Q: What does SevenNet-l3i5 (machine-learned potential) give for AlO$_{3}$PSe (space group #1)?
A: The volume is 18.9 Å³/atom.

Task: estimate the PET-OMAD-S (machine-learned potential) result for Mo$_{2}$NTi (space group #129).
Answer: elastic constant C44 98.17 GPa, Poisson's ratio (Hill average) 0.306, longitudinal speed of sound in a polycrystal 6.910 km/s, transverse speed of sound in a polycrystal 3.655 km/s and elastic Debye temperature 524.3 K

Q: What does DFT (PBEsol) give for Mg2AsP7 (space group P1) (-2% biaxial strain in the (001) plane)?
A: The volume is 19.2 Å³/atom.

Task: estimate the hybrid DFT (HSE06) result for corundum V2O3 (space group R-3c) (-1% biaxial strain in the (11-20) plane) (remark: doubtful: it relaxed to a cell whose proportions differ from the given one's by over 8%).
Answer: magnetic moment 0.80 μB/atom

Q: What does GW (G0W0@HSE06) give for Al$_{2}$As$_{5}$GaIn$_{2}$ (space group #119) (fixed In$_{2}$GaAl$_{2}$P$_{5}$ cell)?
A: The calculated smallest direct gap is 1.931 eV.

Task: estimate the PET-OMat-S (machine-learned potential) result for Nd₂PtCu (space group #38).
Answer: lowest optical phonon at the zone centre (negative if imaginary) 83.92 cm⁻¹

Q: What does SevenNet-l3i5 (machine-learned potential) give for CrMoNi8 (space group P4/m)?
A: The bulk modulus is 221 GPa.

Q: What does PET-MAD-S 1.6 (machine-learned potential) give for LaAuGa2 (space group R-3m) (+3% biaxial strain in the (0001) plane, other dimensions held)?
A: The lowest optical phonon at the zone centre (negative if imaginary) is 64.04 cm⁻¹.

Q: What does HSEsol give for CuInZr (space group #216)?
A: The calculated band gap is 0.00 eV.

Task: estimate the hybrid DFT (HSE06) result for Au$_{2}$GaHf (space group #123).
Answer: density of states within about 0.2 eV of the Fermi level 0.524 states/eV per atom and mean Fermi velocity 5.867 10⁵ m/s

Task: estimate the SOGGA result for Nb$_{3}$W (space group #225).
Answer: elastic constant C44 40.47 GPa, Drude plasma energy (mean over directions) 8.775 eV, resistivity times mean free path, ρλ (mean over directions) 4.808 10⁻¹⁶ Ω m², Poisson's ratio (Hill average) 0.387, longitudinal speed of sound in a polycrystal 5.041 km/s and transverse speed of sound in a polycrystal 2.163 km/s

Task: estimate the AM05 result for KORb (space group #166).
Answer: electron effective mass 0.39 m_e

Q: What does r²SCAN+SOC give for ClF$_{3}$N$_{4}$Th$_{4}$ (space group #8) (remark: doubtful)?
A: The electron effective mass is 1.14 m_e.

Task: estimate the DFT (PBEsol) result for calcium indate (space group #227) (fixed CaY$_{2}$O$_{4}$ cell).
Answer: static dielectric constant 12.0

Task: estimate the DFT (PBEsol) result for CsLiTe$_{2}$Zn (space group #156).
Answer: lowest optical phonon at the zone centre (negative if imaginary) 44.97 cm⁻¹

Q: What does DFT (PBEsol) give for P$_{3}$S$_{2}$TeY$_{6}$ (space group #12)?
A: The volume is 22.5 Å³/atom.

Task: estimate the DFT (LDA) result for OsPd5 (space group Cmmm) (remark: doubtful: it includes the strain energy of another functional's geometry).
Answer: formation energy 0.16 eV/atom

Task: estimate the HISS result for Bi$_{2}$GeIn$_{4}$S (space group #121).
Answer: calculated band gap 0.00 eV

Task: estimate the WC result for RhTa$_{5}$ (space group #123).
Answer: volume 17.0 Å³/atom

Task: estimate the hybrid DFT (HSE06) result for bismuth dioxide (space group #15) (uniaxial [100] strain of -2.4%).
Answer: volume 14.3 Å³/atom
Experimentally, unstrained BiO2 (C2/c) has a volume of 13.98 Å³/atom (diffraction).

Q: What does DFT (LDA) give for AlN$_{2}$Sc (space group #12)?
A: The formation energy is -1.81 eV/atom.

Q: What does hybrid DFT (HSE06) give for AsMnOSc (space group #129) (under biaxial strain of +0.5% in the (001) plane)?
A: The volume is 16.3 Å³/atom.

Task: estimate the hybrid DFT (HSE06) result for Sr$_{4}$TlZn (space group #123) (remark: without LO-TO splitting).
Answer: highest zone-center phonon 115 cm-1

Task: estimate the HISS+SOC result for L12 Co$_{3}$Ta.
Answer: volume 11.4 Å³/atom
Experiment gives it a volume of 12.36 Å³/atom (diffraction).

Q: What does SG4 give for Br$_{6}$PoRb$_{2}$ (space group #87)?
A: The formation energy is -1.18 eV/atom.

Task: estimate the SG4 result for KPo$_{2}$Y (space group #194) (remark: doubtful: it includes the strain energy of another functional's geometry).
Answer: formation energy -1.07 eV/atom

Q: What does DFT (PBEsol) give for AlGa$_{2}$P$_{3}$ (space group #156)?
A: The volume is 20.2 Å³/atom.

Q: What does SG4 give for AlInTe$_{2}$ (space group #140)?
A: The shear modulus (Hill average) is 21.34 GPa, the Young's modulus (Hill average) is 51.93 GPa, the Poisson's ratio (Hill average) is 0.217, the longitudinal speed of sound in a polycrystal is 3.170 km/s, the transverse speed of sound in a polycrystal is 1.906 km/s and the elastic Debye temperature is 206.5 K.

Task: estimate the DFT (r2SCAN) result for GaNbPd (space group #194).
Answer: resistivity from phonons at 300 K (in the basal plane) 59.21 μΩ cm, resistivity from phonons at 300 K (along c) 18.75 μΩ cm, electron-phonon coupling constant λ 0.689 and electrons' mean free path at 300 K 3.208 nm

Task: estimate the DFT (PBEsol) result for ZnGeO3 (space group C2/c).
Answer: volume 11.2 Å³/atom

Q: What does PET-OMat-S (machine-learned potential) give for Hg$_{2}$SeTe (space group #59)?
A: The formation energy is -0.01 eV/atom.

Task: estimate the DFT (PBEsol) result for Cu$_{2}$InNi$_{2}$Sn (space group #107).
Answer: elastic constant C33 179.6 GPa, elastic constant C44 49.29 GPa, Poisson's ratio (Hill average) 0.369, longitudinal speed of sound in a polycrystal 4.488 km/s, transverse speed of sound in a polycrystal 2.044 km/s and elastic Debye temperature 281.8 K